LAK run on monoclinic Cs2 Ge3 S8 Zn1 [P2_1/c] (remark: it relaxed far from the starting structure) finished: volume per atom = 29 A^3/atom; vs measured: volume 27.55 Å³/atom (293 K, diffraction)
OFR2 run on Ni3S2 [R32] finished: cell length a = 5.668 Å, c = 7.010 Å; vs measured: a = 5.746, c = 7.134 Å (heazelwoodite, rhombohedral)
G₀W₀@PBE run on orthorhombic Na2 S6 Sn2 Zn1 [Fdd2], r2SCAN+rVV10 optimized structure finished: calculated min. direct gap = 3.17 eV; vs measured: band gap 2.71 eV (orthorhombic)
G₀W₀@HSE06 run on triclinic Ag1 Bi1 P2 S6 [P-1], r2SCAN+rVV10 optimized structure finished: calculated min. direct gap = 2.47 eV; vs measured: band gap 1.7 eV (powder, 295 K, diffuse reflectance)
AM05 run on orthorhombic Ge3 Na1 P3 [Pmc2_1] finished: cell length a = 3.614 Å, lattice constant b = 8.464 Å, c = 10.405 Å; vs measured: a = 3.628, b = 8.407, c = 10.332 Å (93 K, diffraction, on the paper's own axes)
PBE0 run on sphene (CaTiSiO5) [C2/c] finished: calculated min. direct gap = 5.60 eV
r2SCAN+rVV10 run on monoclinic Bi1 Cs1 Ge1 S4 [P2_1/c] finished: cell length a = 6.543 Å, lattice constant b = 6.847 Å, c = 18.995 Å, angle β between lattice vectors a and c = 111.41 deg
DFT-r2SCAN run on inverse Heusler Fe2CoGa finished: cell length a = 5.726 Å
AM05 run on β-GeS2 (remark: it relaxed far from the starting structure) finished: cell length a = 6.803 Å, lattice constant b = 16.420 Å, c = 17.632 Å, angle β between lattice vectors a and c = 91.69 deg; vs measured: a = 6.695, b = 16.037, c = 11.423 Å (monoclinic layered, single crystal, 300 K, single-crystal X-ray diffraction, on the paper's own axes)
DFT-HSE06 run on RbAuI3 [C2/m] finished: cell length a = 13.313 Å, lattice constant b = 7.981 Å, c = 9.314 Å, angle β between lattice vectors a and c = 115.11 deg; vs measured: a = 13.447, b = 7.873, c = 8.767 Å (single crystal, 200 K, single-crystal X-ray diffraction, on the paper's own axes)
DFT-r2SCAN run on Mn2SiO4 [Pnma] finished: atomisation energy per atom = 5.61 eV atom⁻¹
PBE+U run on VMoO5 [P4/n] finished: m_spin(V) = 0.65 μB; vs measured: ordered moment 0.41 μB (for V, 2 K, neutron powder diffraction)
DFT-PBEsol run on orthorhombic Na1 O6 Sc1 Se2 [Pnma] finished: volume per atom = 14 A^3/atom; vs measured: volume 14.24 Å³/atom (298 K, diffraction)
DFT-r2SCAN run on NaCl-type YbS finished: volume per atom = 21 A^3/atom; vs measured: volume 22.87 Å³/atom (diffraction)
LAK run on Bi-I finished: cell length a = 4.620 Å, c = 13.785 Å; vs measured: a = 4.546, c = 11.86 Å (hex)
optB86b-vdW run on L12 Ni3Al finished: elastic constant C33 = 259 GPa, elastic constant C44 = 135 GPa, elastic constant C66 = 135 GPa; vs measured: C44 120 GPa (γ')
DFT-PBE run on spinel ZnFe2O4 finished: bulk modulus B = 155 GPa; vs measured: bulk modulus 182.4 GPa (franklinite, single crystal, adiabatic, synthetic crystal, ultrasonic)
r2SCANh run on monoclinic Cr1 S1 [C2/c] finished: volume per atom = 17 A^3/atom; vs measured: Cr1 S1 (P63/mmc): volume 14.81 Å³/atom (diffraction)
DD-RSH-CAM with spin-orbit coupling run on double perovskite Cs2NaBiCl6, r2SCAN+rVV10 optimized structure finished: calculated min. direct gap = 5.64 eV
DFT-HSE06 run on demicheleite-(I) (BiSI) [Pnma], r2SCAN+rVV10 optimized structure (remark: it relaxed far from the starting structure) finished: calculated E_gap = 2.5 eV; vs measured: band gap 1.63 eV (band-edge photoluminescence peak at room temperature)
MS2 run on cubic B6 Ba1 [Pm-3m] finished: isotropic shear modulus = 141 GPa, polycrystalline elastic modulus E = 325 GPa, aggregate Poisson's ratio = 0.151, elastic constant C11 = 416 GPa, elastic constant C12 = 24.8 GPa, elastic constant C13 = 24.8 GPa; vs measured: Young's modulus 385 GPa (298 K)
rev-vdW-DF2 run on tetragonal KO2 [I4/mmm] finished: volume per atom = 17 A^3/atom; vs measured: volume 18.16 Å³/atom (diffraction)
r2SCAN+D3 run on 312 MAX phase Ti3GeC2 finished: elastic constant C33 = 365 GPa, elastic constant C44 = 148 GPa, elastic constant C66 = 144 GPa
DFT (LDA) run on orthorhombic CaTa2O6 (remark: of the electrons alone, at long wavelengths) finished: optical refractive index = 2.25, Δn = 0.203
rVV10 run on orthorhombic Cs2 Ge3 Te8 Zn1 [P2_12_12_1] finished: formation energy = -0.4 eV atom⁻¹
r2SCAN+D3 run on C16 Zr2Ni finished: cell length a = 6.443 Å, c = 5.199 Å; vs measured: a = 6.509, c = 5.259 Å (303 K, powder XRD)
RPBE run on cubic F3 Sc1 [Pm-3m] (remark: of the electrons alone, at long wavelengths) finished: optical refractive index = 1.49, Δn = 0.000; vs measured: refractive index 1.401 (at 589 nm, only one index listed)
DFT-HSE06 run on α-V2O5 [Pmmn] finished: calculated E_gap = 3.7 eV; vs measured: band gap 2.06 eV (powder, diffuse reflectance)
B3LYP run on trigonal Pt1 Se2 [P-3m1] (remark: it relaxed far from the starting structure) finished: formation energy = -0.5 eV atom⁻¹
DFT-PBEsol run on tetragonal Cu1 La1 O1 Te1 [P4/nmm] finished: cell length a = 4.134 Å, c = 9.175 Å; vs measured: a = 4.181, c = 9.342 Å (Rietveld refinement of powder diffraction)
G₀W₀@PBE run on Bi2WO6 [Pca21], on the r2SCAN structure finished: calculated E_gap = 3.6 eV
PBE0 run on orthorhombic Cd4 I3 P2 [Pbca] finished: formation energy = -0.5 eV atom⁻¹